- MnHgSe2 (Cm): PBE V/N 28 Å³ per atom
- CuZnCr4O8 (I-4m2): LDA (remark: doubtful: it includes the strain energy of another functional's geometry) E_f -2.1 eV/atom
- hcp Ir (P63/mmc), ε_biax = +2% in the (0001) plane: r2SCAN V/N 15 Å³ per atom [observed: unstrained Ir (Fm-3m): volume 14.15 Å³/atom (diffraction)]
- layered LiNiO2 (R-3m), ε_biax = -0.75% in the (0001) plane: PBE average Fermi velocity 1.585 10⁵ m/s, spin polarization near the Fermi level 99.97 %, maximum site-projected spin moment 0.766 Bohr magnetons, total energy per atom referenced to zero strain 1.084 meV per atom, mean biaxial stress (tension positive) -2.342 GPa
- CaNi3Mn4O12 (Im-3): PBE+U unit cell dimension a 7.323 Å
- Co2NiSi6 (Cmmm): GFN1-xTB (tight binding) ΔE relative to the I4/mmm configuration -2.121 meV per atom
- In3P2As (P3m1): SevenNet-l3i5 (machine-learned potential) Voigt–Reuss–Hill shear modulus 29.19 GPa, VRH-averaged elastic modulus E 74.41 GPa, C11 96.49 GPa, C12 36.33 GPa, C13 31.64 GPa, C33 103.2 GPa
- SnHf2N4 (Imma): LDA hole eff. mass (directional harmonic avg.) 0.552 m_0